First-principles data

We ran r2SCAN meta-GGA on intermetallic Sr4Ac [R-3m] and found that its maximum local magnetic moment is 0.32 Bohr magnetons, its magnetization is 0.00 T, its magnitude of the spin polarization at the Fermi level is 0.00 % and its lowest energy among non-FM spin configurations, referenced to FM is -43 meV per magnetic atom.
We ran r2SCAN+U on cobalt titanium oxide (CoTiO3) [R3c] and found that its maximum local magnetic moment is 2.57 Bohr magnetons, its magnetization is 0.00 T and its lowest energy among non-FM spin configurations, referenced to FM is -10 meV per magnetic atom. In experiments on CoTiO3 (R-3), the ordered moment is 3.08 μB (for Co, at 1.5 K, by neutron diffraction, on a powder).
We ran r2SCAN meta-GGA on chromium manganese boride (CrMnB3) [Cmcm] (remark: the magnetic order is undecided) and found that its maximum local magnetic moment is 2.33 Bohr magnetons, its magnetization is 0.00 T, its magnitude of the spin polarization at the Fermi level is 0.00 % and its lowest energy among non-FM spin configurations, referenced to FM is -40 meV per magnetic atom.
We ran r2SCAN+U on yttrium vanadium oxide (Y2V3O9) [P21] and found that its maximum local magnetic moment is 0.82 Bohr magnetons, its magnetization is 0.22 T and its lowest energy among non-FM spin configurations, referenced to FM is 2 meV per magnetic atom.
When Cu2 Ni1 O5 Si1 [C2/m] is calculated with r2SCAN+U (remark: the magnetic order is undecided), the maximum local magnetic moment is 1.65 Bohr magnetons, the magnetization is 0.00 T and the lowest energy among non-FM spin configurations, referenced to FM is -16 meV per magnetic atom.
When intermetallic Fe3Ir13 [Amm2] is calculated with r2SCAN meta-GGA, the maximum local magnetic moment is 3.21 Bohr magnetons, the magnetization is 0.00 T, the magnitude of the spin polarization at the Fermi level is 0.00 % and the lowest energy among non-FM spin configurations, referenced to FM is -85 meV per magnetic atom.
When zirconium manganese silicide (ZrMnSi2) [Immm] is calculated with r2SCAN meta-GGA, the maximum local magnetic moment is 2.45 Bohr magnetons, the magnetization is 0.00 T, the magnitude of the spin polarization at the Fermi level is 0.00 % and the lowest energy among non-FM spin configurations, referenced to FM is -40 meV per magnetic atom.
We ran r2SCAN meta-GGA on Fe5Ir3 [Cmmm] and found that its maximum local magnetic moment is 3.28 Bohr magnetons, its magnetization is 2.04 T, its magnitude of the spin polarization at the Fermi level is 37 % and its lowest energy among non-FM spin configurations, referenced to FM is 115 meV per magnetic atom.
We ran r2SCAN meta-GGA on intermetallic FeCo5Ga4 [P4/mmm] and found that its maximum local magnetic moment is 3.09 Bohr magnetons, its magnetization is 0.51 T, its magnitude of the spin polarization at the Fermi level is 5 % and its lowest energy among non-FM spin configurations, referenced to FM is 118 meV per magnetic atom.
When intermetallic MnOs [Pm-3m] is calculated with r2SCAN meta-GGA (remark: the magnetic order is undecided), the maximum local magnetic moment is 3.26 Bohr magnetons, the magnetization is 1.31 T and the magnitude of the spin polarization at the Fermi level is 81 %.
We ran r2SCAN+U on iron oxide (Fe9O10) [P-1] and found that its maximum local magnetic moment is 3.90 Bohr magnetons, its magnetization is 0.00 T and its lowest energy among non-FM spin configurations, referenced to FM is -67 meV per magnetic atom. In experiments on Fe0.9O (alloy, Fm-3m), the saturation magnetisation is 0.251 T (298 K, anomalous ferromagnetic-like off-stoichiometric sputtered film, antiferromagnetic in bulk, SQUID magnetometry).
When strontium cerium hydride (SrCeH4) [P4/mmm] is calculated with r2SCAN meta-GGA (remark: the magnetic order is undecided), the maximum local magnetic moment is 0.99 Bohr magnetons, the magnetization is 0.19 T and the magnitude of the spin polarization at the Fermi level is 28 %.
We ran r2SCAN meta-GGA on silver magnesium fluoride (Ag3Mg4F12) [Im-3] (remark: the magnetic order is undecided) and found that its maximum local magnetic moment is 0.23 Bohr magnetons, its magnetization is 0.05 T, its magnitude of the spin polarization at the Fermi level is 100 % and its lowest energy among non-FM spin configurations, referenced to FM is 1 meV per magnetic atom.
When barium ruthenium oxide (Ba2Ru3O10) [C2/m] is calculated with r2SCAN meta-GGA, the maximum local magnetic moment is 1.12 Bohr magnetons, the magnetization is 0.00 T and the magnitude of the spin polarization at the Fermi level is 0.00 %.
When intermetallic Co8Ir [I4/mmm] is calculated with r2SCAN meta-GGA, the maximum local magnetic moment is 2.01 Bohr magnetons, the magnetization is 1.83 T, the magnitude of the spin polarization at the Fermi level is 58 % and the lowest energy among non-FM spin configurations, referenced to FM is 215 meV per magnetic atom.
We ran r2SCAN meta-GGA on intermetallic Fe3Pd4Cu [P4/mmm] and found that its maximum local magnetic moment is 3.44 Bohr magnetons, its magnetization is 1.18 T, its magnitude of the spin polarization at the Fermi level is 50 % and its lowest energy among non-FM spin configurations, referenced to FM is 51 meV per magnetic atom.
When manganese cobalt silicide (Mn3Co8Si5) [Pm-3m] is calculated with r2SCAN meta-GGA, the maximum local magnetic moment is 3.19 Bohr magnetons, the magnetization is 1.15 T, the magnitude of the spin polarization at the Fermi level is 100 % and the lowest energy among non-FM spin configurations, referenced to FM is 90 meV per magnetic atom.
When MnCoGe [P63mc] is calculated with r2SCAN meta-GGA (remark: the magnetic order is undecided), the maximum local magnetic moment is 3.55 Bohr magnetons, the magnetization is 0.00 T, the magnitude of the spin polarization at the Fermi level is 0.00 % and the lowest energy among non-FM spin configurations, referenced to FM is -2 meV per magnetic atom. Measurements on MnCoGe (hexagonal Ni2In-type, P63/mmc) find an ordered moment of 2.4 μB (for Mn, NMR). Measurements on MnCoGe (orthorhombic TiNiSi-type, Pnma) find a saturation moment per atom of 1.287 μB (literature measurement).
When Y3CuO [Cmcm] is calculated with r2SCAN meta-GGA (remark: the magnetic order is undecided), the maximum local magnetic moment is 0.07 Bohr magnetons, the magnetization is 0.06 T and the magnitude of the spin polarization at the Fermi level is 30 %.
When beta-FeB [Pnma] is calculated with r2SCAN meta-GGA, the maximum local magnetic moment is 2.19 Bohr magnetons, the magnetization is 0.00 T, the magnitude of the spin polarization at the Fermi level is 0.00 % and the lowest energy among non-FM spin configurations, referenced to FM is -11 meV per magnetic atom. In the lab, it shows an ordered moment of 1.1 μB (for Fe, 4 K, magnetisation) and a saturation moment per atom of 0.56 μB (extrapolated to 0 K).
We ran r2SCAN+rVV10 on kagome Fe3Sn2 and found that its maximum local magnetic moment is 2.59 Bohr magnetons, its magnetization is 1.04 T, its magnitude of the spin polarization at the Fermi level is 26 % and its lowest energy among non-FM spin configurations, referenced to FM is 11 meV per magnetic atom. In experiments on it, the ordered moment is 2.02 μB (rhombohedral, for Fe, 4.2 K) and the net moment is 1.18 μB/atom (roughly, at 5 K).
We ran r2SCAN+U on spinel ZnFe2O4 [Fd-3m] and found that its maximum local magnetic moment is 4.01 Bohr magnetons, its magnetization is 0.00 T and its lowest energy among non-FM spin configurations, referenced to FM is -6 meV per magnetic atom. As measured, it has an ordered moment of 4 μB (for Fe, 4.2 K). As measured, ZnFe2O4 (spinel, Fd-3m) has a saturation magnetisation of 0.088 T (film, nanostructure, sputtered, annealed 500 C in air, nanocrystalline, residual cation disorder, field in plane).
We ran r2SCAN+U on Fe1 Mn1 O4 Si1 [Pnma] and found that its maximum local magnetic moment is 4.22 Bohr magnetons, its magnetization is 0.00 T and its lowest energy among non-FM spin configurations, referenced to FM is -18 meV per magnetic atom.
When yttrium manganese iron oxide (YMnFeO5) [Pbam] is calculated with r2SCAN+U, the maximum local magnetic moment is 3.83 Bohr magnetons, the magnetization is 0.26 T and the lowest energy among non-FM spin configurations, referenced to FM is -44 meV per magnetic atom.
We ran HSE06 hybrid DFT on copper niobium oxide (Cu3Nb2O8) [P-1] and found that its maximum local magnetic moment is 0.75 Bohr magnetons, its magnetization is 0.00 T and its lowest energy among non-FM spin configurations, referenced to FM is -4 meV per magnetic atom. In the lab, Cu3Nb2O8 (P-1) shows an ordered moment of 0.69 μB (triclinic, polar helicoidal magnetic phase, powder, for Cu, 1.6 K).
When intermetallic MnCoAl2 [I4/mmm] is calculated with r2SCAN meta-GGA (remark: the magnetic order is undecided), the maximum local magnetic moment is 3.12 Bohr magnetons, the magnetization is 0.00 T, the magnitude of the spin polarization at the Fermi level is 0.00 % and the lowest energy among non-FM spin configurations, referenced to FM is -46.1 meV per magnetic atom.
When Co1 O4 Te1 [P21/c] is calculated with r2SCAN meta-GGA, the maximum local magnetic moment is 2.57 Bohr magnetons, the magnetization is 0.00 T and the lowest energy among non-FM spin configurations, referenced to FM is -23 meV per magnetic atom.
We ran r2SCAN meta-GGA on intermetallic Hf2TcCo [Fm-3m] and found that its maximum local magnetic moment is 1.21 Bohr magnetons, its magnetization is 0.00 T, its magnitude of the spin polarization at the Fermi level is 0.00 % and its lowest energy among non-FM spin configurations, referenced to FM is -154 meV per magnetic atom.
When Zr3Cr2Ga6 [Pmmn] is calculated with DFT (PBEsol), the maximum local magnetic moment is 0.97 Bohr magnetons, the magnetization is 0.00 T, the magnitude of the spin polarization at the Fermi level is 0.00 % and the lowest energy among non-FM spin configurations, referenced to FM is -6 meV per magnetic atom.
We ran r2SCAN+U on F7 O5 V4 [P1] (remark: the magnetic order is undecided) and found that its maximum local magnetic moment is 0.77 Bohr magnetons, its magnetization is 0.18 T and its lowest energy among non-FM spin configurations, referenced to FM is 0.0 meV per magnetic atom.
When mercury chromium oxide (HgCr2O4) [Fd-3m] is calculated with r2SCAN+U, the maximum local magnetic moment is 2.50 Bohr magnetons, the magnetization is 0.85 T and the lowest energy among non-FM spin configurations, referenced to FM is 3 meV per magnetic atom. As measured, HgCr2O4 (Fd-3m) has an ordered moment of 1.74 μB (for Cr, assuming a single magnetic phase, at a low temperature, by neutron diffraction, on a polycrystal).
When Mg3NiO4 [R-3m] is calculated with r2SCAN+U (remark: the magnetic order is undecided), the maximum local magnetic moment is 1.69 Bohr magnetons, the magnetization is 0.31 T and the lowest energy among non-FM spin configurations, referenced to FM is 0.0 meV per magnetic atom.